GeSi3 [R3m]
functional: PET-OMAD-S (machine-learned potential)
bulk modulus: 82 GPa

RuTe2 [Pa-3]
functional: PET-OMAD-S (machine-learned potential)
bulk modulus: 111 GPa

CsCl-type TiRe
functional: LDA
bulk modulus: 261 GPa

wurtzite BP [P63mc]
functional: PBEsol
bulk modulus: 170 GPa
observed: BP (F-43m): bulk modulus 172 GPa

VMoN2 [Imm2]
functional: PBEsol
bulk modulus: 372 GPa

CaGa [Cmcm]
functional: PBEsol
bulk modulus: 40 GPa

BaClI [P4/nmm]
functional: PET-OMAD-S (machine-learned potential)
bulk modulus: 27 GPa

ZrTaGe2 [R-3m]
functional: PBE
bulk modulus: 130 GPa